Simulation summary

Task: estimate the GGA-PBEsol result for tetragonal MoTaCN (P4/mmm).
Answer: formation energy per atom -0.49 eV per atom

Q: What does GGA-PBEsol give for breithauptite (NiSb) (P63/mmc)?
A: The bulk modulus B$_0$ is 130 GPa.

Q: What does PET-OMat-S (machine-learned potential) give for NaCl-type strontium sulfide (at 4 GPa)?
A: The atomic volume is 25.9 Å³ per atom.
As measured, SrS (Fm-3m) at ambient pressure has a volume of 27.27 Å³/atom (diffraction).

Task: estimate the GGA-PBEsol result for 2H-silver indium oxide (P6$_3$/mmc).
Answer: atomic volume 14.7 Å³ per atom
Experimentally, AgInO2 (R-3m) has a volume of 14.63 Å³/atom (diffraction).